[RPBE] EuCd2As2 (P-3m1): magnetic moment = 1.40 μB/atom [measured: saturation moment per atom 1.42 μB (trigonal layered, in a saturating field, 2 K, SQUID magnetisation)]